SrGaAsO in P63mc, hexagonal by HSE06 → computed lowest direct bandgap 2.15 eV, computed fundamental gap including spin–orbit effects 2.05 eV
Co13Ir2 in P-1, triclinic, (023) surface plane by r²SCAN → work function φ 5.13 eV
AgIn3P2Se2 in P-4m2, tetragonal by r²SCAN → λ (r2SCAN, 0.1 holes/atom) 0.20, logarithmic average phonon frequency ω_log at 0.1 holes per atom in r2SCAN 9.0 meV, anisotropic Tc at a doping of 0.1 holes per atom (r2SCAN) 0.0 K, r2SCAN-calculated critical temperature for superconductivity at a hole doping level of 0.1 per atom 0.0 K
antifluorite Mg2Ge in Fm-3m by HSE06 with spin-orbit coupling where it matters, at 300 K → HSE06 electron DOS mass 0.56 mₑ
ZnWN2 in P63/mmc, hexagonal by r²SCAN → net magnetic moment μ 0.00 μB/atom
triiron phosphide (Fe3P) in Fm-3m, cubic by r²SCAN, from the optical spectrum → intraband plasma frequency 6.10 eV
SrNiTeO6 in P312 by r²SCAN+rVV10 → shear modulus μ 56 GPa, Young's modulus (Y) 144 GPa
HgZn2Te3 in Cc, monoclinic, temperature: 300, grain: 20 by GGA-PBEsol → κ_lat,c (300 K, BTE, PBEsol) 2.32 W/m-K
ullmannite-type PdSbS by GGA-PBEsol → shear modulus μ 38 GPa, Young's modulus (Y) 103 GPa
PrHg6 in P4/mmm by r²SCAN (remark: 4f moments left out) → net magnetic moment μ 0.00 μB/atom
germanium(IV) selenide (GeSe2) in Fdd2, orthorhombic by r²SCAN → formation enthalpy -0.31 eV atom⁻¹; vs experiment: GeSe2 (P21/c): formation enthalpy -102 kJ/mol (by combustion calorimetry in fluorine)
La4SnBi2 in I-42d, tetragonal by GGA-PBEsol → density 7.92 g/cm³, decomposition energy (negative if stable) 7 meV atom⁻¹, total density of states (TDOS) at EF 1.15 per eV per atom
Cu2BeSiTe4 in I-4 by r²SCAN with independent particles and HSE06's gap → spread in the absorption edge across light polarizations 0.11 eV, IPA optical dielectric constant 9.28, maximum theoretical power conversion efficiency (PCE) of a solar absorber layer 500 nm thick 15.8 %, linear absorption coefficient at a wavelength of 589 nm 2.29 per μm
Cd2ZnSe2S in Imm2, orthorhombic, (100) surface plane by r²SCAN → valence band maximum below the vacuum level 5.99 eV
LaAgIn5 in P4/mmm by r²SCAN with the coupling to phonons → Sommerfeld coefficient γ (r2SCAN, SOC-corrected where applicable) 11.11 mJ/(mol K²)
CuAlSeS in I212121, orthorhombic by Boltzmann equation in the hybrid HSE06 → ratio of coherences' conductivity κC to total lattice thermal conductivity at 300 K (Boltzmann equation, HSE06) 2.58 %, ratio of maximum to minimum directional lattice thermal conductivity at 300 K from the Boltzmann transport equation with HSE06 1.10, lattice contribution to the thermal conductivity at 300 K, minimized over direction (Boltzmann equation, HSE06 hybrid functional) 4.60 W/m-K, mode-averaged relative phonon linewidth ⟨Γ/ω⟩ (HSE06 + BTE, 300 K) 2.90 %, average lattice thermal conductivity at 300 K (HSE06) 4.9 W/m-K
Hf2MoAl3 in R-3m by r²SCAN → atomic volume 17.4 A^3/atom
Sc3SiSe2 in P-3m1 by r²SCAN+rVV10 → net magnetic moment μ 0.00 μB/atom
chalcopyrite zinc germanium diphosphide in I-42d, tetragonal by r²SCAN → Debye sound velocity 4.00 km/s, longitudinal sound velocity along the fastest direction 6.54 km/s, slowest speed of sound in any crystal direction 3.01 km/s, polycrystalline acoustic impedance 25.6 MRayl, minimum lattice thermal conductivity at 300 K (Cahill model) 0.89 W/m-K
MgCdSi2P4 in I-4, tetragonal by HSE06 → computed lowest direct bandgap 2.11 eV
scheelite-type BaWO4 in I41/a by strained cells' levels (r²SCAN, without spin-orbit coupling) → conduction-band deformation potential 1.0 eV
Ga3AlN4 in Pmn21, orthorhombic, temperature: 300 by r²SCAN → κL along the highest-κ direction at 300 K (r2SCAN, BTE) 135.50 W/m-K, lattice contribution to the thermal conductivity at 300 K (directional average, single isotope per element, r2SCAN + BTE) 140.83 W/m-K, four-phonon contribution to the total scattering rate of heat-carrying phonons at 300 K (BTE, r2SCAN) 3.0 %, cutoff MFP giving half of the total lattice thermal conductivity at 300 K by the BTE with the r2SCAN meta-GGA 645.3 nm, BTE-calculated LTC along the a axis at 300 K using r2SCAN 129.15 W/m-K, b-axis lattice thermal conductivity at 300 K from the Boltzmann transport equation with r2SCAN 129.72 W/m-K
Ga2MoO6 in P42/mnm, tetragonal by r²SCAN+rVV10 → formation enthalpy -2.07 eV atom⁻¹
CuIn3P2Te2 in P-4m2, tetragonal by r²SCAN → atomic volume 27.9 A^3/atom
sodium zinc antimonide (NaZnSb) in P4/nmm, tetragonal by r²SCAN → density 4.80 g/cm³, decomposition energy (negative if stable) 9 meV atom⁻¹, atomization energy per atom 2.11 eV atom⁻¹, total density of states (TDOS) at EF 0.08 per eV per atom
Mg2Ge3O8 in P63mc, hexagonal by r²SCAN → shear modulus μ 79 GPa, Young's modulus (Y) 204 GPa
Nd2Ni2Rh in Cmce by r²SCAN → compression modulus 104 GPa
Mn3WO6 in R-3 by r²SCAN+U → r2SCAN+U BTE phonon MFP at 50% thermal conductivity accumulation at 300 K 14.8 nm, four-phonon contribution to the total scattering rate of heat-carrying phonons at 300 K (BTE, r2SCAN+U) 12.2 %, fraction of bulk lattice thermal conductivity retained at a grain size of 50 nm (300 K, r2SCAN+U) 79.7 %
Nb4SiC3 in P63/mmc, (20-21) surface by r²SCAN → surface energy 2.21 J m⁻²
NbVSi4 in P2 by r²SCAN → density 5.21 g/cm³, decomposition energy (negative if stable) 30 meV atom⁻¹, atomization energy per atom 5.43 eV atom⁻¹, total density of states (TDOS) at EF 0.44 per eV per atom
AcPtAl in Pnma, orthorhombic by r²SCAN → formation enthalpy -1.03 eV atom⁻¹
NaNbSe2 in P63/mmc, hexagonal by HSE06 → computed lowest direct bandgap 1.57 eV